Formula	Space group	Case	Functional	Remark	Result	lab value
CoBrCl	-	free-standing 2D crystal, biaxially strained in plane by +1%	PBEsol	-	lowest optical phonon at the zone centre (negative if imaginary) -44.84 cm⁻¹	-
Sc₂InBN₄	P2/m	-	r2SCAN	-	computed band gap 0.7 eV	-
In5AlN6	R3	-	WC	doubtful: it includes the strain energy of another functional's geometry	formation energy -0.2 eV/atom	-
In₂GaAlO₆	R3	ε_biax = +3% in the (11-20) plane	SevenNet-l3i5 (machine-learned potential)	-	volume 12 Å³/atom	-
W2ZrS3Se3	-	sheet	PBEsol	doubtful	electron affinity 5.3 eV	-
ordered Mg₀.₅Zn₀.₅O	P3m1	-	PBEsol	-	formation energy -2.1 eV/atom	-
zincblende BeSe	F-43m	under uniaxial strain of -1.2% in the [111] direction	PBE+D3(BJ)	-	lowest optical phonon at the zone centre (negative if imaginary) 522.2 cm⁻¹; mean electronic relative permittivity 6.071; long-wavelength refractive index (mean over directions) 2.464; birefringence (extraordinary less ordinary index) -0.010	unstrained BeSe (F-43m): electronic permittivity = 6.1
Ba₃IrMn₂O₉	R3m	-	rSCAN	doubtful: it includes the strain energy of another functional's geometry	formation energy -2.3 eV/atom	-
ThRu2Ge2	I4/mmm	+1.6% uniaxial strain along [110]	r2SCAN	-	lattice constant a 4.315 Å; lattice constant c 9.867 Å; density 10.47 g/cm³; mean distance to the nearest neighbour 2.617 Å; shortest distance from Ge to its first shell of neighbours 2.451 Å; longest distance from Ge to its first shell of neighbours 2.607 Å	-
Al2PAs	R3m	-	LDA	doubtful: it includes the strain energy of another functional's geometry	formation energy -0.5 eV/atom	-
ScCu₂	I4/mmm	P = 10 GPa	RPBE	without LO-TO splitting	highest zone-center phonon 278 cm-1	-
HfTi₂ZrO₈	Pmmm	-	PBE	doubtful: it includes the strain energy of another functional's geometry	formation energy -3.2 eV/atom	-